DFT results

crystal  space group  case  measured  theory  remark  result
Al2TeSe  R3m  -  -  HSE06  -  calculated smallest direct gap 1.950 eV
PdSn4  Ccce  -1.5% [001] uniaxial strain  PdSn4 (Ccce): a = 6.441 Å (298 K, Bond X-ray diffractometry, on the paper's own axes)  r²SCAN  -  lattice constant a 6.487 Å; lattice constant b 11.69 Å; lattice constant c 6.350 Å; density 8.015 g/cm³; mean distance to the nearest neighbour 2.803 Å; shortest distance from Sn to its first shell of neighbours 2.803 Å
Sr2PdO3  Immm  +2.4% biaxial strain in the (001) plane  -  PET-OMat-S (machine-learned potential)  -  lowest optical phonon at the zone centre (negative if imaginary) -76.32 cm⁻¹
WC-type NbN  P-6m2  -  -  GGA-PBEsol  without LO-TO splitting  top optical phonon 548 cm-1
Y2Cl3Br3  Pm  -  -  GGA-PBEsol  -  energy of formation -2.2 eV/atom
epsilon-FeSi  -  -4.5% uniaxial deformation along [111], cell otherwise fixed  unstrained FeSi (B20, P213): band gap = 0.05 eV (at low temperature, approximate)  GW (G₀W₀@PBE)  doubtful: the gap is so narrow that the bands may be crossed or inverted  calculated band gap 0.1 eV
PbGe5  P21  +2% biaxial strain in the (001) plane  -  GGA-PBE  -  mean in-plane stress, positive in tension 1.763 GPa
PbZrO3  P4mm  -  PbZrO3 (Pbam): volume = 14.27 Å³/atom (100 K, diffraction)  GGA-PBEsol  -  volume 14 Å³/atom
InGa3S4  P3m1  -  -  PBE+D4  -  volume 22 Å³/atom
AgCu2In  P4/mmm  -  -  GGA-PBE  -  calculated band gap 0.0 eV
TaNbSeSTe2  P3m1  at p = 2 GPa  -  r2SCAN+D3(BJ)  -  density of states within about 0.4 eV of the Fermi level 0.699 states/eV per atom
SiMoN2  P3m1  -  -  PET-OMat-S (machine-learned potential)  -  energy of formation -0.6 eV/atom
Ge3Si3N8  P-6  -  -  r²SCAN  -  mean electronic relative permittivity 4.394; long-wavelength refractive index (mean over directions) 2.096; birefringence (extraordinary less ordinary index) 0.021
TaAsCl  R3m  shear strain of +1.2% between the [1-100] and [0001] directions  -  PBE+D3(BJ)  -  density of states within about 0.2 eV of the Fermi level 0.520 states/eV per atom; mean Fermi velocity 3.739 10⁵ m/s; energy relative to the unstrained cell 0.114 meV/atom; shear stress 0.160 GPa
NiWO4  P2/c  +3% uniaxial strain along [100], other dimensions held  -  r²SCAN  not the ground state  lowest optical phonon at the zone centre (negative if imaginary) 90.53 cm⁻¹
In3GaTe4  I422  (001) biaxial strain, ε = +0.75%  -  LDA  -  calculated band gap 0.0 eV
ilmenite-type MnSnO3  R-3  at p = 12 GPa  -  GGA-PBEsol  -  change in volume -6.628 %
Bi  Fm-3m  -  -  PET-OMAD-S (machine-learned potential)  doubtful  energy relative to the C2/m structure 127.8 meV/atom
MgHg3Zn2S6  P3m1  -  -  PET-MAD-S 1.6 (machine-learned potential)  -  energy of formation -0.7 eV/atom
NaNbSe2  P63/mmc  -  -  GW (G₀W₀@PBE)  -  calculated band gap 0.8 eV
Cd3SSeTe  P3m1  +1.5% biaxial strain in the (0001) plane  -  GGA-PBEsol  without LO-TO splitting  top optical phonon 264 cm-1
K2CdZnSb2  P-6m2  -  -  PET-MAD-S 1.6 (machine-learned potential)  -  energy of formation -0.5 eV/atom
TaGe  P63/mmc  4 GPa, relaxed from the NiAs prototype  -  GGA-PBEsol  -  density of states within about 0.2 eV of the Fermi level 0.455 states/eV per atom; mean Fermi velocity 5.770 10⁵ m/s; enthalpy relative to the zinc blende structure -1477 meV/atom
wurtzite ZnTe  -  -  ZnTe (zinc blende, F-43m): highest zone-centre phonon = 177 cm⁻¹ (single crystal, 300 K, off-resonance Raman)  Stillinger-Weber (force field)  without LO-TO splitting  top optical phonon 280 cm-1
wurtzite AlAs  -  -  AlAs (zincblende, F-43m): smallest direct gap = 3.02 eV (300 K)  GW (G₀W₀@PBE)  -  calculated smallest direct gap 2.492 eV
SbGaS2Te  Imm2  -  -  r²SCAN  -  energy of formation -0.2 eV/atom
wurtzite MgO  -  (0001) biaxial strain, ε = +2.25%  unstrained MgO (magnesia, Fm-3m): band gap = 7.8 eV  GW (G₀W₀@PBE)  -  calculated band gap 5.3 eV
SnO2  P3121  -  SnO2 (P42/mnm): density = 7 g/cm³ (288 to 298 K)  GGA-PBE  -  density 4.550 g/cm³; mean distance to the nearest neighbour 1.971 Å; lattice constant a 5.464 Å; lattice constant c 6.382 Å; shortest distance from Sn to another atom 1.971 Å
Ba2TiSnO6  Pmm2  (100) biaxial strain, ε = +1.2%  -  rigid-ion Morse (force field)  doubtful  volume 14 Å³/atom
vacancy-ordered double perovskite Cs2WCl6  Fm-3m  -  -  PET-MAD-S 1.6 (machine-learned potential)  -  longitudinal speed of sound in a polycrystal 2.375 km/s; transverse speed of sound in a polycrystal 1.369 km/s; elastic Debye temperature 145.9 K
In2Al3PAs4  Cm  -  -  MACE-MPA-0 (machine-learned potential)  -  lowest optical phonon at the zone centre (negative if imaginary) 54.28 cm⁻¹
Pb3VMnO8  R3m  -  -  LDA+U  -  largest spin moment on one atom 1.859 μB